1. rutile tantalum dioxide (P42/mnm): GGA-PBEsol density of states within about 0.2 eV of the Fermi level 0.413 states/eV per atom
2. V6GeSi (Pm-3): GGA-PBE density of states within about 0.2 eV of the Fermi level 1.419 states/eV per atom
3. Hg2SeTe (R3m): GGA-PBEsol shear modulus (Hill average) 13.63 GPa, Young's modulus (Hill average) 37.20 GPa, elastic constant C11 68.52 GPa, elastic constant C12 36.09 GPa, elastic constant C13 32.02 GPa, elastic constant C33 74.69 GPa
4. tetragonal cadmium indium selenide (CdIn2Se4) (P-42m): GGA-PBEsol calculated band gap 0.87 eV [experiment: band gap 1.55 eV (photocurrent spectral response in a photoelectrochemical cell)]
5. Gd3CeO4 (Amm2): HSEsol (remark: doubtful: the run may have ended in a false, metastable or unconverged electronic or spin state) magnetic moment 3.21 μB/atom
6. TiTaN2 (P-6m2): WC density of states within about 0.2 eV of the Fermi level 0.429 states/eV per atom, mean Fermi velocity 3.933 10⁵ m/s
7. C11b niobium disilicide: GGA-PBEsol elastic constant C13 102.0 GPa, elastic constant C33 414.3 GPa, elastic constant C44 191.2 GPa, Poisson's ratio (Hill average) 0.194, longitudinal speed of sound in a polycrystal 8.080 km/s, transverse speed of sound in a polycrystal 4.978 km/s [experiment: NbSi2 (P6422): Poisson's ratio 0.18 (single crystal, isotropic average of resonant ultrasound elastic constants)]
8. hexagonal GaBN2 (P-6m2): r2SCAN+rVV10 lattice constant a 2.931 Å, lattice constant c 6.182 Å, density 3.919 g/cm³, mean distance to the nearest neighbour 1.692 Å
9. orthorhombic ordered AlP0.75As0.25 (Amm2): MACE-MPA-0 (machine-learned potential) bulk modulus 95 GPa
10. trigonal Ge2Y2Te5 (P-3m1), ε_[1-100] = -0.5%, uniaxial: PBE0@PBE calculated band gap 1.89 eV
11. tetragonal Pt-In-Pb compound Pt5InPb (P4/mmm): GGA-PBE formation energy -0.19 eV/atom
12. tetragonal ordered InP0.5As0.5 (P-4m2): r2SCAN+D3(BJ) calculated smallest direct gap 0.608 eV
13. orthorhombic ordered NiGe0.5Si0.5 (Pmn21), biaxially strained by +2% in the (001) plane: GGA-PBEsol longest distance from Ge to its first shell of neighbours 2.804 Å, strain normal to the (001) plane -2.275 %
14. trigonal titanium dioxide (TiO2) (P3121), ε = +1% along [11-20], all other strain components zero: GGA-PBE calculated band gap 3.33 eV [experiment: unstrained TiO2 (anatase, I41/amd): band gap 3.25 eV]
15. tetragonal AlGa2N2Sb (I-4m2): PET-MAD-S 1.6 (machine-learned potential) volume 15.9 Å³/atom
16. niobium disulfide (NbS2), two-dimensional structure, +2% in-plane biaxial strain: GFN1-xTB (tight binding) (remark: without LO-TO splitting) highest zone-center phonon 322 cm-1